Computed values

Ca3UN4 (Cmmm) was studied in r2SCAN+rVV10, where its formation enthalpy equals -1.54 eV/atom. ThSbAs (I4/mmm, #139) was studied in PBEsol, where its smallest principal value of the phonon-limited resistivity tensor at 300 K equals 12.08 uOhm cm, its ratio of the resistivity along the least conductive direction to that along the most conductive equals 1.39, its resistivity due to phonon scattering at 77 K, calculated with Ziman's formula equals 2.38 uOhm cm, its temperature coefficient of the phonon-limited resistivity at 300 K equals 0.35 % per K, its Drude transport lifetime τ_tr at T = 300 K equals 15.4 fs and its ħω_p (PBEsol) equals 4.88 eV. NH3F8 (R3m) was studied in HSE06, where its calculated band-gap energy equals 6.65 eV. Within r2SCAN+rVV10, ErOBr (P4/nmm, #129) is found to have a cell volume per atom of 19.6 Å3/atom. Within HSE06, vacancy-ordered double perovskite cesium hexaiodoplatinate(IV) is found to have a calculated lowest direct bandgap of 1.36 eV. When it is measured, the band gap is 1.3 eV (powder, experimental gap). Within r2SCAN+rVV10, In2SeS (C2, #5) is found to have a m_h* along the heaviest direction of 11.85 m_e, a vertical energy spacing from the valence band edge to the next band below of 0.46 eV, a smallest splitting between the lowest and next conduction bands near the conduction band minimum of 0.02 eV, a minimum splitting between the top two valence bands near the VBM of 0.24 eV, a mean effective mass m* of the heavier charge carrier of 0.46 m_e and an electron–hole directional contrast of 20.1. Within r2SCAN, Bi3ScO6 (R-3) is found to have a calculated lowest direct bandgap of 2.98 eV. Within r2SCAN, PrPdSi3 (I4mm, #107) (remark: 4f moments left out) is found to have a total magnetic moment per atom of 0.00 Bohr magnetons per atom. Na2Mg4Hg5 (Ibam, #72) was studied in r2SCAN, where its cell volume per atom equals 22.8 Å3/atom. Ta2N3 (P-4m2, #115) (wavelength: 633, thickness: 10) was studied in PBEsol, for the best-conducting or the mean polarisation, where its lowest plasmon energy for the most conductive or the average polarisation equals 1.21 eV and its photon energy at which the interband ε_2 reaches 1 for the best-conducting or the mean polarization equals 1.23 eV. RbCdVSe4 (I-4, #82) was studied in r2SCAN+rVV10, where its formation enthalpy equals -0.88 eV/atom. Within r2SCAN, of the electrons alone, at long wavelengths, RbScCl2F2 (P4/mmm, #123) is found to have an index of refraction of 1.594 and a birefringence of 0.125. Within r2SCAN with independent particles and HSE06's gap, where absorption reaches 1 per μm, SbOBr (Pcca) (remark: 0.55 eV above the gap) is found to have a photon energy at which the absorption coefficient reaches 1 μm⁻¹ of 3.92 eV. Within derived from perturbation theory for the dielectric response (r2SCAN), AgTaOCl4 (C2, #5) is found to have a refractive index for light polarised along the slowest principal axis of 2.13 and a maximum principal value of the tantalum Born effective charge tensor of 9.79 e. Within r2SCAN+rVV10, defect chalcopyrite cadmium selenogallate is found to have a cell volume per atom of 25.5 Å3/atom. In the lab, CdGa2Se4 (I-4) shows a volume of 25.28 Å³/atom (diffraction). CaGa2GeO6 (P21/c, #14) was studied in r2SCAN, where its m_h* along the heaviest direction equals 7.09 m_e, its vertical energy spacing from the valence band edge to the next band below equals 0.21 eV, its smallest splitting between the lowest and next conduction bands near the conduction band minimum equals 2.12 eV, its minimum splitting between the top two valence bands near the VBM equals 0.00 eV, its abs(E_c↑ − E_c↓) equals 0.00 eV and its energy separation between the VBM and the opposite-spin valence band edge equals 0.00 eV.